Computed values

- In2Ga2SeTe3 (No. 160), -1.2% (0001) biaxial strain: r2SCAN a-axis lattice constant 4.180 Å, length of lattice vector c 41.96 Å, calculated density 6.520 g/cm^3, mean NN distance 2.930 Å, minimum first-shell distance around In 2.827 Å, longest In–X distance (X = first-shell neighbor) 3.097 Å
- HfRuGe (No. 62), -0.5% (100) biaxial strain: r2SCAN a-axis lattice constant 6.459 Å, cell length b 4.116 Å, length of lattice vector c 7.372 Å, calculated density 11.94 g/cm^3, mean NN distance 2.584 Å, minimum first-shell distance around Ru 2.464 Å
- HgZnSeTe (No. 31), +0.5% axial strain in the [100] direction: r2SCAN a-axis lattice constant 4.320 Å, cell length b 8.751 Å, length of lattice vector c 6.055 Å, calculated density 6.855 g/cm^3, mean NN distance 2.569 Å, minimum first-shell distance around Hg 2.687 Å
- SnGe3 (No. 156): r2SCAN a-axis lattice constant 4.149 Å, length of lattice vector c 13.84 Å, calculated density 5.420 g/cm^3, mean NN distance 2.528 Å
- MgCo4Ga3 (R-3m): r2SCAN a-axis lattice constant 4.054 Å, length of lattice vector c 19.86 Å, calculated density 8.271 g/cm^3, mean NN distance 2.444 Å
- C24H16F4I2N2 (No. 2): rVV10 a-axis lattice constant 6.199 Å, cell length b 9.128 Å, length of lattice vector c 10.80 Å, calculated density 2.042 g/cm^3, mean NN distance 1.244 Å, minimum first-shell distance around C 1.087 Å; vs lab value: a = 6.899, b = 9.007, c = 10.535 Å (single crystal, 173 K, single-crystal X-ray diffraction, on the paper's own axes)
- Mg3RuPd2InGe2 (No. 38): r2SCAN a-axis lattice constant 3.231 Å, cell length b 12.65 Å, length of lattice vector c 7.410 Å, calculated density 7.090 g/cm^3, mean NN distance 2.635 Å
- In5N2As2Sb (R3m): r2SCAN a-axis lattice constant 4.034 Å, length of lattice vector c 51.22 Å, calculated density 6.030 g/cm^3, mean NN distance 2.380 Å
- AgGaSe2O8 (C2/m), +3.6% uniaxial strain along [001]: HSE06 a-axis lattice constant 8.307 Å, cell length b 5.381 Å, length of lattice vector c 7.870 Å, calculated density 4.381 g/cm^3, mean NN distance 1.714 Å, minimum first-shell distance around Ga 1.935 Å
- CdGeO3 (No. 167), P = 5 GPa: PBEsol a-axis lattice constant 5.242 Å, length of lattice vector c 12.80 Å, calculated density 7.620 g/cm^3, mean NN distance 1.959 Å, minimum first-shell distance around Ge 1.905 Å, longest Ge–X distance (X = first-shell neighbor) 1.905 Å; vs lab value: CdGeO3 (diopside type, C2/c) at ambient pressure: density = 5.7 g/cm³ (direct density measurement)
- Na2TaBiSe6 (R-3): PBEsol a-axis lattice constant 7.523 Å, length of lattice vector c 15.78 Å, calculated density 5.860 g/cm^3, mean NN distance 2.636 Å
- Mg2Ga (No. 190), P = 4 GPa: PBEsol (remark: doubtful: the cell's symmetry or starting geometry may have kept it from a lower structure) a-axis lattice constant 7.602 Å, length of lattice vector c 6.578 Å, mean NN distance 2.773 Å, minimum first-shell distance around Ga 2.703 Å, longest Ga–X distance (X = first-shell neighbor) 2.896 Å; vs lab value: Mg2Ga (hexagonal, P-62c) at ambient pressure: a = 7.861, c = 6.958 Å
- Sr2CoN2O8 (No. 12), P = 2 GPa: r2SCAN (remark: doubtful: the cells may be in different spin or electronic states, so their differences needn't come from the stated change) a-axis lattice constant 11.33 Å, cell length b 4.767 Å, length of lattice vector c 6.226 Å, calculated density 3.969 g/cm^3, mean NN distance 1.590 Å, minimum first-shell distance around O 1.311 Å
- C7H6FN3O4S2 (No. 1), +1.2% (001) biaxial strain: HSE06+D3 a-axis lattice constant 4.916 Å, cell length b 6.290 Å, length of lattice vector c 8.816 Å, calculated density 1.792 g/cm^3, mean NN distance 1.228 Å, minimum first-shell distance around N 1.015 Å
- EuRuC2 (No. 63): PBE+U a-axis lattice constant 4.744 Å, cell length b 6.024 Å, length of lattice vector c 8.632 Å
- MgAlInSiO6 (No. 146): HSE06 a-axis lattice constant 4.911 Å, length of lattice vector c 13.76 Å, calculated density 5.031 g/cm^3, mean NN distance 1.857 Å
- V2Re7 (P-3m1), -0.8% biaxial strain in the (0001) plane: r2SCAN a-axis lattice constant 4.302 Å, length of lattice vector c 8.012 Å, calculated density 18.17 g/cm^3, mean NN distance 2.604 Å, minimum first-shell distance around V 2.579 Å, longest V–X distance (X = first-shell neighbor) 2.678 Å
- YLu2TaO7 (No. 63), +1.5% (001) biaxial strain: HSE06 a-axis lattice constant 7.464 Å, cell length b 10.53 Å, length of lattice vector c 7.342 Å, calculated density 8.422 g/cm^3, mean NN distance 2.087 Å, minimum first-shell distance around Y 2.296 Å
- rhombohedral Bi2Se3: HSE06+D3 a-axis lattice constant 4.133 Å, length of lattice vector c 29.51 Å, calculated density 7.471 g/cm^3, mean NN distance 2.885 Å, minimum first-shell distance around Se 2.839 Å, longest Se–X distance (X = first-shell neighbor) 3.068 Å; vs lab value: a = 4.14 Å, density = 7.51 g/cm³ (tetradymite)
- tetradymite-type Sb2SeTe2, -2% (11-20) biaxial strain: r2SCAN+D3(BJ) a-axis lattice constant 4.144 Å, length of lattice vector c 29.70 Å, calculated density 6.417 g/cm^3, mean NN distance 2.958 Å, minimum first-shell distance around Te 2.954 Å, longest Te–X distance (X = first-shell neighbor) 2.976 Å; vs lab value: unstrained Sb2SeTe2 (rhombohedral tetradymite, R-3m): a = 4.178, c = 29.896 Å (300 K, hexagonal setting, powder XRD)
- V4CrCo3 (P4/mmm), -2% biaxial strain in the (001) plane: PBEsol a-axis lattice constant 2.809 Å, length of lattice vector c 11.65 Å, calculated density 7.816 g/cm^3, mean NN distance 2.457 Å, minimum first-shell distance around V 2.434 Å, longest V–X distance (X = first-shell neighbor) 2.950 Å
- SiMnSe4 (C2/m), -1% biaxial strain in the (100) plane: rVV10 a-axis lattice constant 13.32 Å, cell length b 3.517 Å, length of lattice vector c 6.194 Å, calculated density 5.144 g/cm^3, mean NN distance 2.487 Å, minimum first-shell distance around Se 2.487 Å
- Y2Co5P2 (No. 123), -3% (001) biaxial strain: PBEsol a-axis lattice constant 3.720 Å, length of lattice vector c 8.525 Å, calculated density 7.520 g/cm^3, mean NN distance 2.320 Å, minimum first-shell distance around P 2.116 Å, longest P–X distance (X = first-shell neighbor) 2.116 Å
- Hf5TiC2N4 (No. 12), +0.5% (001) biaxial strain: r2SCAN a-axis lattice constant 16.60 Å, cell length b 3.205 Å, length of lattice vector c 5.536 Å, calculated density 12.19 g/cm^3, mean NN distance 2.239 Å, minimum first-shell distance around C 2.222 Å